Computed values

compound	space group	system	functional	result	experiment
wurtzite AlSb	P63mc	-	PBE	lattice constant a 4.394 Å; lattice constant c 7.233 Å; density 4.084 g/cm³; mean distance to the nearest neighbour 2.695 Å; shortest distance between two atoms 2.695 Å	AlSb (F-43m): density = 4.28 g/cm³
ZnGeCSe	I212121	Li-on-Zn substitution, 12.5% Li substitution	PBEsol	lattice constant a 4.917 Å; lattice constant b 5.138 Å; lattice constant c 10.55 Å; mean distance from the doped site to its 2 nearest neighbours 2.170 Å; change in volume per atom 0.138 %	-
Zn3STe2	P3m1	Sb substituting for S (site 2 of 2), 16.7% Sb	PBEsol	lattice constant a 4.124 Å; lattice constant c 20.56 Å; mean distance from the doped site to its 4 nearest neighbours 2.572 Å; change in volume per atom 1.526 %	-
gallium aluminum antimonide (Ga3AlSb4)	P3m1	Sn-on-Sb substitution (site 2 of 4), 25% Sn substitution	r2SCAN	lattice constant a 4.303 Å; lattice constant c 14.50 Å; mean distance from the doped site to its 4 nearest neighbours 2.671 Å; change in volume per atom 0.092 %	-
In6P5As	P3m1	Ge-on-P substitution (site 5 of 5), 1 out of 15	PBE	lattice constant a 4.229 Å; lattice constant c 20.98 Å; mean distance from the doped site to its 4 nearest neighbours 2.631 Å; change in volume per atom 0.710 %	-
B3As2Sb	Imm2	-	LDA	lattice constant a 3.461 Å; lattice constant b 10.39 Å; lattice constant c 4.907 Å	-
2H-MoSe2	P63/mmc	-	PBE+D3(BJ)	lattice constant a 3.277 Å; lattice constant c 12.73 Å	a = 3.288 Å (2H)
Ge2SeTe	P21/m	-	rev-vdW-DF2	lattice constant a 4.278 Å; lattice constant b 4.089 Å; lattice constant c 11.80 Å; density 5.703 g/cm³; mean distance to the nearest neighbour 2.686 Å; β of the conventional cell 97.11 °	-
lithium bismuth niobium oxide (Li2BiNbO6)	R-3	-	PBE	lattice constant a 5.266 Å; lattice constant c 14.45 Å; density 5.909 g/cm³; mean distance to the nearest neighbour 1.987 Å; shortest distance between two atoms 1.968 Å	-
TaSiC2	R3m	Ga-on-Si substitution, 1 out of 16	PBEsol	lattice constant a 3.200 Å; lattice constant c 16.52 Å; mean distance from the doped site to its 4 nearest neighbours 2.064 Å; change in volume per atom 0.560 %	-
WMo intermetallic	Cmme	-1.6% in-plane biaxial strain, (001)-oriented (pseudocubic {110})	PBEsol	lattice constant a 3.089 Å; lattice constant b 4.374 Å; lattice constant c 9.007 Å	-
NaBi intermetallic	P4/mmm	Cd-on-Bi substitution, 1 out of 16	PBEsol	lattice constant a 3.372 Å; lattice constant c 4.854 Å; mean distance from the doped site to its 12 nearest neighbours 3.370 Å; change in volume per atom -0.588 %	-
BN	-	Ge-on-B substitution in a sheet, 1 out of 16	PBE	lattice constant a 2.524 Å; height between the outermost atoms 1.486 Å; mean distance from the doped site to its 3 nearest neighbours 1.837 Å; change in area per atom 0.977 %	-
NbWO4	-	(100) film, about 10 Å thick ({110} on the underlying tetragonal axes)	PBEsol	lattice constant a 2.763 Å; lattice constant b 7.036 Å; mean distance to the nearest neighbour 1.958 Å; height between the outermost atoms 9.842 Å	-
MnP-type PdSi	Pnma	-	PBEsol	lattice constant a 5.545 Å; lattice constant b 3.452 Å; lattice constant c 6.076 Å; density 7.680 g/cm³; mean distance to the nearest neighbour 2.430 Å; shortest distance between two atoms 2.430 Å	a = 5.599, b = 3.381, c = 6.133 Å (diffraction, on the paper's own axes), density = 7.69 g/cm³
CoPtGeSi	P21	-	PBE	lattice constant a 4.878 Å; lattice constant b 4.586 Å; lattice constant c 5.023 Å; density 10.64 g/cm³; mean distance to the nearest neighbour 2.394 Å; β of the conventional cell 99.73 °	-
GeSi3	P1	-	PBEsol	lattice constant a 3.891 Å; lattice constant b 6.728 Å; lattice constant c 10.28 Å	-
rhombohedral perovskite BiAlO3	-	-	PBEsol	lattice constant a 5.362 Å; lattice constant c 13.25 Å	a = 5.375, c = 13.391 Å (powder)
hexagonal close-packed Os	-	substitutional Ag atom, 6.25% Ag-doped, under +1.5% (0001) epitaxial strain	PBEsol	lattice constant a 2.771 Å; lattice constant c 4.301 Å; mean distance from the doped site to its 12 nearest neighbours 2.763 Å; change in volume per atom 0.564 %	-
hafnium nitride (Hf4N3)	R3m	Zr-on-Hf substitution (site 2 of 4), 25% Zr substitution	PBE	lattice constant a 3.203 Å; mean distance from the doped site to its 3 nearest neighbours 2.260 Å; change in volume per atom 1.049 %	-
trirutile-type Li2TiF6	-	-	PBE	lattice constant a 4.719 Å; lattice constant c 9.059 Å	a = 4.63 Å (trirutile)
12R-PbI2	R-3m	-	PBE+D3(BJ)	lattice constant a 4.544 Å; lattice constant c 41.92 Å; density 6.128 g/cm³; mean distance to the nearest neighbour 3.237 Å; mean spacing of the layers 6.987 Å	a = 4.557, c = 41.874 Å (diffraction); PbI2 (P-3m1): density = 6.16 g/cm³ (specific gravity)
Ge3Si3N8	P-6	Ga substituting for Ge, 1 in 6	PBEsol	lattice constant a 7.860 Å; lattice constant c 2.995 Å; mean distance from the doped site to its 4 nearest neighbours 1.882 Å; change in volume per atom 0.888 %	-
tungsten vanadium sulfide (WVS4)	Pmmn	-	rev-vdW-DF2	lattice constant a 3.166 Å; lattice constant b 12.05 Å; lattice constant c 5.496 Å; density 5.747 g/cm³; mean distance to the nearest neighbour 2.366 Å; mean spacing of the layers 6.027 Å	-